Compound	Space group	Case	Method	Result	measured
PbRuO4	P-421m	(100) surface, 7.1 Å film	LDA	density of states within about 0.2 eV of the Fermi level 0.410 states/eV per atom	-
orthorhombic TaTiSi4(010) surface	Amm2, No. 38	7.1 Å film	PBE	density of states within about 0.2 eV of the Fermi level 0.464 states/eV per atom	-
tetragonal Co2CaAs2	I4/mmm, No. 139	-	LDA	density of states within about 0.2 eV of the Fermi level 0.661 states/eV per atom; spin polarisation near the Fermi level 11.34 %; largest spin moment on one atom 0.606 μB	ordered moment = 0.37 μB (for Co, 10 K, saturation magnetisation)
tetragonal PbSc3(100) surface	I4/mmm, No. 139	6.5 Å film	BLYP	density of states within about 0.2 eV of the Fermi level 1.763 states/eV per atom	-